Calculated properties

MS0 gives damiaoite (PtIn2) a density of states within about 0.4 eV of the Fermi level of 0.368 states/eV per atom. SOGGA gives GeO2(001) surface (C2/m, monoclinic) (15.1 Å slab) an ionization energy of 8.13 eV. DFT (PBEsol) gives B2Al3N5 (Imm2, orthorhombic) a bulk modulus of 251 GPa. r2SCAN meta-GGA gives Pd substituting for Ru (site 1 of 4) in Ru4Rh3Co5 (P3m1) (25% Pd) a density of states within about 0.4 eV of the Fermi level of 1.080 states/eV per atom, a spin polarisation near the Fermi level of -5.51 %, a net spin moment of the cell of 11.23 μB and a largest spin moment on one atom of 2.079 μB. r2SCAN meta-GGA gives ordered Zn0.6Hg0.4Se0.4Te0.6 (Imm2, orthorhombic) a volume of 28.6 Å³/atom. DFT (PBEsol) predicts that a neutral silver vacancy (V_Ag) (site 1 of 2) in Ba2Ag (P31m, trigonal) (barium-rich, 27 atoms/cell) has a defect formation energy of 0.47 eV. SevenNet-l3i5 (machine-learned potential) gives CoPt (I4_1/amd, tetragonal) a volume of 13.5 Å³/atom. In the lab, CoPt (P4/mmm) shows a volume of 13.34 Å³/atom (diffraction). HSE06 hybrid DFT gives ordered Hf0.25Ti0.75Si (Pmc2_1, orthorhombic) (remark: doubtful: it includes the strain energy of another functional's geometry) an energy of formation of -0.82 eV/atom. DFT (PBEsol) gives a neutral oxygen vacancy (V_O) (site 1 of 4) in Sn6GeO8 (P6_3mc, hexagonal) (30-site supercell) a computed widest gap near the Fermi level of 0.799 eV and a computed gap between filled and empty levels of 0.799 eV. WC gives a neutral vanadium vacancy (Vac_V) (site 3 of 7) in V13Mo3 (Amm2, orthorhombic) (molybdenum-rich, 32 atoms/cell) (remark: doubtful: it includes the strain energy of another functional's geometry) a defect formation energy of 3.05 eV. PBEsol+D3 predicts that a film, in (010) orientation, of MgCdHgS3 (~8 Å slab cut parallel to the {100} planes of the tetragonal parent structure) has an electron affinity of 4.35 eV. HSE06 hybrid DFT predicts that Co substituting for Ta in LaTaO4 (Cmc21) (1 in 4) has a substitution energy of 9.89 eV.